Calculated properties

DD-RSH-CAM gives RbKPdTeO5 (Pmmn) a calculated DD-RSH-CAM band gap of 5.42 eV.
DD-RSH-CAM predicts that monoclinic Ca₃Cd₇(OH)₁₀Cl₁₀ (#10) has a calculated DD-RSH-CAM band gap of 4.40 eV.
DD-RSH-CAM predicts that triclinic AlV(P₂O₇)₂ (#2) has a calculated DD-RSH-CAM band gap of 4.16 eV.
DD-RSH-CAM gives trigonal Ge₆AsN₇ (#159) a calculated DD-RSH-CAM band gap of 3.10 eV.
DD-RSH-CAM predicts that Rb3K9SiTe3F10 (R32) has a calculated DD-RSH-CAM band gap of 4.80 eV.
DD-RSH-CAM predicts that rhombohedral Ba₂MgB₆O₁₂ (#148) has a calculated DD-RSH-CAM band gap of 9.47 eV. Experimentally, it has an optical gap of 6.97 eV (single crystal, UV transmission cut-off).
DD-RSH-CAM predicts that monoclinic Cs₃K₃Ba₄Ta₂O₁₂ (#12) has a calculated DD-RSH-CAM band gap of 5.43 eV.
DD-RSH-CAM gives cubic boron nitride (#216) a calculated DD-RSH-CAM band gap of 6.58 eV. Experiment gives it a band gap of 6.0 eV (cubic).
DD-RSH-CAM gives hexagonal Pr₄Th₆H₆Se₁₅ (#176) (remark: 4f levels left out) a calculated DD-RSH-CAM band gap of 1.73 eV.
DD-RSH-CAM predicts that monoclinic arsenious sulfide (#14) has a calculated DD-RSH-CAM band gap of 2.69 eV. In experiments on it, the band gap is 2.5 eV (monoclinic).
DD-RSH-CAM predicts that orthorhombic Rb₂SnF₄ (#62) has a calculated DD-RSH-CAM band gap of 4.25 eV.
DD-RSH-CAM gives V2O5 (P42/m) a calculated DD-RSH-CAM band gap of 3.79 eV. In the lab, V2O5 (Pmmn) shows a band gap of 2.17 eV.